At the GGA-PBEsol level, galena (lead sulfide) in No. 225 shows a volume of 26 Å³/atom. Measurements on PbS (Fm-3m) find a volume of 26.06 Å³/atom (250 K, diffraction).
At the GGA-PBE level, Br2CsO2Rb5 in No. 139 shows a volume of 36 Å³/atom.
At the GGA-PBEsol level, H4Li4Rh in No. 87 shows a volume of 9 Å³/atom. Measurements on it find a volume of 9.18 Å³/atom (diffraction).
According to PET-MAD-S 1.6 (machine-learned potential), AsB2N in No. 12 (remark: doubtful: it relaxed to a cell whose proportions differ from the given one's by over 8%) has a volume of 11 Å³/atom.
According to GGA-PBE, phi-AgIn2 in I4/mcm has a volume of 23 Å³/atom. Experiment gives it a volume of 22.17 Å³/atom (diffraction).
At the r²SCAN level, BiLi in No. 123 shows a volume of 24 Å³/atom.
At the SevenNet-l3i5 (machine-learned potential) level, Hf8AlGa3 in P422 shows a volume of 20 Å³/atom.
According to MACE-MPA-0 (machine-learned potential), Nb3O8Ta in No. 65 has a volume of 12 Å³/atom.
According to GGA-PBEsol, SiSnTa6 in No. 200 has a volume of 17 Å³/atom.
According to GFN1-xTB (tight binding), GeHfN8Si4 in No. 82 has a volume of 11 Å³/atom.
According to MACE-MPA-0 (machine-learned potential), lanthanum dititanate pyrochlore has a volume of 13 Å³/atom. In the lab, La2Ti2O7 (P21) shows a volume of 12.65 Å³/atom (diffraction).
According to AM05, rubidium cadmium bromide in No. 221 has a volume of 34 Å³/atom.
At the r²SCAN level, Ga3PSb2 in No. 44 shows a volume of 26 Å³/atom.
According to GGA-PBE, WCu in P4/nmm has a volume of 14 Å³/atom.
At the GGA-PBE level, CN3Zr4 in No. 166 shows a volume of 12 Å³/atom.
At the MACE-MPA-0 (machine-learned potential) level, AlInO3 in No. 12 shows a volume of 12 Å³/atom.